Simulation summary

According to GGA-PBEsol, rhombohedral Sb10Te3 (R-3m) (-3% isotropic strain within the (0001) plane) has a lattice constant a of 4.186 Å, a lattice constant c of 76.42 Å, a density of 6.874 g/cm³, a mean distance to the nearest neighbour of 2.950 Å, a shortest distance from Te to its first shell of neighbours of 2.997 Å and a longest distance from Te to its first shell of neighbours of 3.401 Å. Measurements on unstrained Sb10Te3 (R-3m) find a = 4.289, c = 75.51 Å (293 K, diffraction).
According to PW91, monoclinic ordered HfSi0.75Ge0.25 (P2/m) has a calculated band gap of 0.00 eV.
According to r²SCAN, tetragonal SrMnSbF (P4/nmm) (+1.5% isotropic strain within the (001) plane) has a strain normal to the (001) plane of -1.703 %.
According to GGA-PBE, monoclinic Sn4SSeTe2 (P2/m) has a volume of 29.5 Å³/atom.
At the WC level, L12 NiPt3 (Pm-3m) (remark: not the ground state) shows a density of states within about 0.2 eV of the Fermi level of 1.668 states/eV per atom, a spin polarisation near the Fermi level of -43.38 % and a largest spin moment on one atom of 0.728 μB.
At the PET-OMAD-S+D3(BJ) (machine-learned potential) level, tetragonal NaTaO3 (P4/mbm) shows an elastic constant C44 of 84.50 GPa, a Poisson's ratio (Hill average) of 0.198, a longitudinal speed of sound in a polycrystal of 6.453 km/s, a transverse speed of sound in a polycrystal of 3.961 km/s and an elastic Debye temperature of 573.9 K.
According to EAM (force field), hexagonal AlCu intermetallic (P-6m2) (+0.8% isotropic strain within the (0001) plane) (remark: doubtful: it relaxed to a cell whose proportions differ from the given one's by over 8%) has an energy relative to the unstrained cell of 0.865 meV/atom and a mean in-plane stress, positive in tension of 1.207 GPa.
At the GGA-PBEsol level, tetragonal PtCo2Ni intermetallic (P4/mmm) shows a density of states within about 0.2 eV of the Fermi level of 1.088 states/eV per atom, a mean Fermi velocity of 3.144 10⁵ m/s, a spin polarisation near the Fermi level of -68.44 % and a largest spin moment on one atom of 1.904 μB.
At the GGA-PBE level, orthorhombic Fe3Co2Mn intermetallic (Cmmm) shows a density of 8.216 g/cm³, a mean distance to the nearest neighbour of 2.457 Å, a lattice constant a of 4.037 Å, a lattice constant b of 12.10 Å, a lattice constant c of 2.817 Å and a mean distance from the Mn site to its 14 nearest neighbours of 2.625 Å.
According to DFT-LDA, monoclinic AgCuAl3 intermetallic (Cm) ([100] axis strained uniaxially by +2.4%) has a calculated band gap of 0.00 eV.
At the r²SCAN level, cubic PbTiO3 (Pm-3m) (remark: without LO-TO splitting) shows a highest zone-center phonon frequency of 498 cm-1. Experiment gives PbTiO3 (tetragonal, P4mm) a highest zone-centre phonon of 794 cm⁻¹ (single crystal, A1(LO3) mode, Raman).
According to r2SCAN+D3(BJ), trigonal SiH (P-3m1) (-1% isotropic strain within the (0001) plane) (remark: doubtful) has a hole mass (harmonic mean over directions) of 0.288 m_e.